Simulation summary

Formula; Space group; System; Functional; Remark; Result; lab value
Ag4Au2TaNbS8; P-4m2; -; r2SCAN; -; "unit-cell edge length a 8.613 Å; unit-cell parameter c 5.880 Å; ρ 5.162 g/cm^3; mean NN distance 2.412 Å; mean separation ⟨d⟩ between sulfur and its 4 closest neighbors 2.484 Å"; -
MoV2Ti; Fm-3m; -; r2SCAN; -; "unit-cell edge length a 6.159 Å; ρ 6.984 g/cm^3; mean NN distance 2.667 Å"; -
InGaS3; Cmc21; -; r²SCAN+D3(BJ); -; "unit-cell edge length a 3.762 Å; unit cell dimension b 19.23 Å; unit-cell parameter c 6.154 Å; ρ 4.188 g/cm^3; mean NN distance 2.327 Å"; a = 3.811, b = 19.06, c = 6.194 Å (on the paper's own axes)
GaInCu2O4; P-6m2; -; r2SCAN; -; "unit-cell edge length a 3.132 Å; unit-cell parameter c 23.10 Å; ρ 6.356 g/cm^3; mean NN distance 1.902 Å"; -
ZnCdSSe; P-4m2; -; r2SCAN; -; "unit-cell edge length a 4.055 Å; unit-cell parameter c 11.64 Å; ρ 5.011 g/cm^3; mean NN distance 2.446 Å"; -
Nb6Cu3Ag; Amm2; -1.5% biaxial strain in the (010) plane; r2SCAN; -; "unit-cell edge length a 4.619 Å; unit cell dimension b 4.749 Å; unit-cell parameter c 14.49 Å; ρ 8.943 g/cm^3; mean NN distance 2.695 Å; shortest Ag–neighbor distance in the first coordination shell 2.623 Å"; -
SrBaO4; Cmmm; -; r2SCAN; -; "unit-cell edge length a 5.221 Å; unit cell dimension b 6.765 Å; unit-cell parameter c 5.221 Å; ρ 5.204 g/cm^3; mean NN distance 1.870 Å; mean separation ⟨d⟩ between strontium and its 10 closest neighbors 2.699 Å"; -
Mg2Hg2S3Se; R3m; -3% biaxial strain in the (11-20) plane; HSE06; -; "unit-cell edge length a 4.088 Å; unit-cell parameter c 39.23 Å; ρ 5.330 g/cm^3; mean NN distance 2.476 Å; shortest Mg–neighbor distance in the first coordination shell 2.424 Å; maximum first-shell Mg–neighbour separation r_max 2.548 Å"; -
Rh6Sm2BC; Fm-3m; -; PBEsol; -; "unit-cell edge length a 8.329 Å; ρ 10.82 g/cm^3; mean NN distance 2.238 Å"; -
Ti2V2N3; C2/m; -; r2SCAN; -; "unit-cell edge length a 9.835 Å; unit cell dimension b 2.947 Å; unit-cell parameter c 5.050 Å; ρ 5.610 g/cm^3; mean NN distance 2.016 Å; β (conventional cell) 104.3 degrees"; -
AlGa3PAs3; Pmm2; -; r2SCAN; -; "unit-cell edge length a 3.975 Å; unit cell dimension b 3.976 Å; unit-cell parameter c 11.21 Å; ρ 4.609 g/cm^3; mean NN distance 2.425 Å; shortest As–neighbor distance in the first coordination shell 2.444 Å"; -
Ge5Si3; Cm; -; HSE06; -; "unit-cell edge length a 13.09 Å; unit cell dimension b 3.949 Å; unit-cell parameter c 6.838 Å; ρ 4.267 g/cm^3; mean NN distance 2.408 Å; β (conventional cell) 100.0 degrees"; -
Mo8CrW; P-1; -; r2SCAN; -; "unit-cell edge length a 5.179 Å; unit cell dimension b 5.183 Å; unit-cell parameter c 6.260 Å; ρ 10.90 g/cm^3; mean NN distance 2.686 Å"; -
Co2Fe; C2/c; -; PBEsol; -; "unit-cell edge length a 7.325 Å; unit cell dimension b 4.308 Å; unit-cell parameter c 4.759 Å; ρ 8.996 g/cm^3; mean NN distance 2.441 Å; β (conventional cell) 121.4 degrees"; -
Al2ZrSi; Cmcm; -; r2SCAN; -; "unit-cell edge length a 3.796 Å; unit cell dimension b 9.454 Å; unit-cell parameter c 7.420 Å; ρ 4.322 g/cm^3; mean NN distance 2.609 Å"; -
Zn2Mg2S3Te; R3m; -; HSE06; -; "unit-cell edge length a 4.034 Å; unit-cell parameter c 40.22 Å; ρ 3.543 g/cm^3; mean NN distance 2.424 Å; shortest Zn–neighbor distance in the first coordination shell 2.345 Å; maximum first-shell Zn–neighbour separation r_max 2.433 Å"; -
Zn2Ni6N; Fm-3m; -; r2SCAN; -; "unit-cell edge length a 7.231 Å; ρ 8.730 g/cm^3; mean NN distance 2.007 Å"; -
Ni5Ag; Cmmm; -; PBEsol; -; "unit-cell edge length a 3.583 Å; unit cell dimension b 10.69 Å; unit-cell parameter c 3.578 Å; ρ 9.727 g/cm^3; mean NN distance 2.457 Å; mean separation ⟨d⟩ between silver and its 12 closest neighbors 2.564 Å"; -
Mg10ZrHf; C2/m; -; r2SCAN; doubtful: the k-mesh, or the interpolation on it, may be too coarse; "unit-cell edge length a 9.047 Å; unit cell dimension b 9.197 Å; unit-cell parameter c 6.748 Å; β (conventional cell) 109.5 degrees"; -
LiNaSe; F-43m; -; HSE06; -; "unit-cell edge length a 6.448 Å; ρ 2.698 g/cm^3; mean NN distance 2.792 Å"; -
Pt2La2SbP; P3m1; -; r2SCAN; -; "unit-cell edge length a 4.413 Å; unit-cell parameter c 8.375 Å; ρ 9.648 g/cm^3; mean NN distance 2.776 Å"; -
AlB5N6; P3m1; at 5 GPa; r2SCAN; -; "unit-cell edge length a 2.631 Å; unit-cell parameter c 13.09 Å; ρ 3.492 g/cm^3; mean NN distance 1.569 Å; shortest B–neighbor distance in the first coordination shell 1.523 Å; maximum first-shell B–neighbour separation r_max 1.610 Å"; -
Al3NAs2; I-4m2; at 4 GPa; r2SCAN; -; "unit-cell edge length a 3.691 Å; unit-cell parameter c 15.02 Å; ρ 3.972 g/cm^3; mean NN distance 2.185 Å; shortest N–neighbor distance in the first coordination shell 2.009 Å; maximum first-shell N–neighbour separation r_max 2.009 Å"; -
Mo4CaBaO8; Amm2; ε_[001] = +2.4%, uniaxial; r2SCAN; -; "unit-cell edge length a 10.11 Å; unit cell dimension b 3.352 Å; unit-cell parameter c 9.909 Å; ρ 6.817 g/cm^3; mean NN distance 2.118 Å; shortest Ca–neighbor distance in the first coordination shell 2.378 Å"; -